DFT results

Crystal & Space group & System & Theory & Remark & Result & experimental value \\
\hline
Ga$_4$PAs$_2$Sb & Amm2 & P-site Ge ($\mathrm{Ge_{P}}$), sublattice concentration 1/4 & r2SCAN & - & calculated largest gap near E$_F$ 0.331 eV; calculated gap between the highest occupied and lowest unoccupied levels 0.000 eV & - \\
RbZnP & P63/mmc & As substituting for P, 1 in 18 & M06-2X & - & calculated largest gap near E$_F$ 3.015 eV; calculated gap between the highest occupied and lowest unoccupied levels 3.015 eV & - \\
Ge$_3$Si$_{13}$ & P1 & - & PBEsol & - & calculated largest gap near E$_F$ 0.315 eV; calculated gap between the highest occupied and lowest unoccupied levels 0.315 eV & - \\
wolframite-type ScNbO4 & P2/c & Hf substituting for Nb, 1 in 4 & HSE06 & - & calculated largest gap near E$_F$ 4.519 eV; calculated gap between the highest occupied and lowest unoccupied levels 0.264 eV; total spin magnetic moment of the cell 1 μ_B; highest spin magnetic moment among all atomic sites 0.222 μ_B & undoped ScNbO4 (monoclinic wolframite-type, P2/c): band gap = 4.8 eV (powder, UV-vis diffuse reflectance) \\
CaB2H8 & P42/m & Ba substituting for Ca, 1 in 4 & GLLB-SC & - & calculated largest gap near E$_F$ 8.958 eV; calculated gap between the highest occupied and lowest unoccupied levels 8.958 eV & - \\
PtZr$_2$S$_6$ & P$\bar{3}$m1 & - & HSE06+D3(BJ) & - & calculated largest gap near E$_F$ 1.204 eV; calculated gap between the highest occupied and lowest unoccupied levels 1.204 eV & - \\
Al$_2$GaInP$_4$ & I$\bar{4}$2m & - & PBEsol & - & calculated largest gap near E$_F$ 1.530 eV; calculated gap between the highest occupied and lowest unoccupied levels 1.530 eV & - \\
InAgSe$_2$ & R$\bar{3}$m & Se-site C ($\mathrm{C_{Se}}$), 3.85% C doping & HSE06 & - & calculated largest gap near E$_F$ 0.440 eV; calculated gap between the highest occupied and lowest unoccupied levels 0.000 eV & undoped InAgSe2 (I-42d): band gap = 1.18 eV \\
Br6 In2 K1 Y1 & R3 & neutral Y$_{In}$ (site 2 of 2), 30-atom cell & PBEsol & - & calculated largest gap near E$_F$ 2.110 eV; calculated gap between the highest occupied and lowest unoccupied levels 0.182 eV & - \\
HfTiSi2O8 & Pm & - & PBEsol & - & calculated largest gap near E$_F$ 1.834 eV; calculated gap between the highest occupied and lowest unoccupied levels 1.834 eV & - \\
perovskite InLaO$_3$ & - & - & EV93 & - & calculated largest gap near E$_F$ 3.305 eV; calculated gap between the highest occupied and lowest unoccupied levels 3.305 eV & - \\
IrLiNa$_2$Cl$_6$ & R3 & Na-site Hg ($\mathrm{Hg_{Na}}$) (site 1 of 2), sublattice concentration 1/8 & DD-r2SCANH & doubtful & calculated largest gap near E$_F$ 2.755 eV & - \\